DFT results

Ba₂GeP₂ (P2₁/c)
functional: r2SCAN+rVV10
formation energy from the elements: -1.07 eV per atom

Sr₄AlTi₂NbO₁₂ (I4/mmm)
functional: r2SCAN+rVV10
incompressibility: 189 GPa

PrIrSn₂ (Immm), (101) slab
functional: DFT-r2SCAN
electron work function: 3.50 eV

Ag5SiO4 (Pnnm)
functional: DFT-HSE06
calculated E_gap: 1.64 eV

B1 chromium nitride, (100) slab
functional: r2SCAN+U
specific surface energy: 1.78 J/m^2

La₂Ni₃ (Cmce), (131) slab, NSP calculation
functional: DFT-r2SCAN
specific surface energy: 0.96 J/m^2

ordered Hf₀.₇₅Zr₀.₂₅N (P6₃/mmc), neutral missing N atom
functional: DFT-PBEsol
change in net magnetic moment per vacancy: 0.00 Bohr magnetons

tetragonal indium monotelluride
functional: r2SCAN+rVV10
ρ: 6.28 g/cm^3
atomisation energy per atom: 2.95 eV per atom
N(EF): 0.024 per eV per atom
experimental value: density 6.29 g/cm³ (298 K)

ordered Cd₀.₈₇₅Zn₀.₁₂₅Te (F4̄3m), Sb replacing Te
functional: the study of a defect (r2SCAN+rVV10, along one configuration coordinate)
room-temperature linewidth of the acceptor emission band: 0.17 eV

Mg2GeSiN4 (Pc), (010) surface
functional: DFT-r2SCAN
IP: 4.83 eV

PbMn₂F₆ (Pnma)
functional: r2SCAN+U
volume: 14.7 Å³/atom

Pt2Cu7 (Cmcm)
functional: DFT-r2SCAN
ρ: 12.44 g/cm^3
energy above the lowest-energy combination of other phases: 91 meV/atom
atomisation energy per atom: 4.34 eV per atom
N(EF): 0.37 per eV per atom

Sc₄BSe₃ (Cmmm)
functional: r2SCAN+rVV10
formation energy from the elements: -1.59 eV per atom

W3Ir29 (Pm-3m), no spin
functional: DFT-r2SCAN
formation energy from the elements: -0.11 eV per atom

AgCd (Pm3̄m)
functional: DFT-r2SCAN
volume: 18.7 Å³/atom
experimental value: volume 18.46 Å³/atom (diffraction)

PtGaGe (F4̄3m), (111) slab
functional: RPBE
remark: on the Ge side of (111), next to Ge and Pt
final-state energy EFS for O₂ dissociation (adjacent fragments, RPBE): -2.15 eV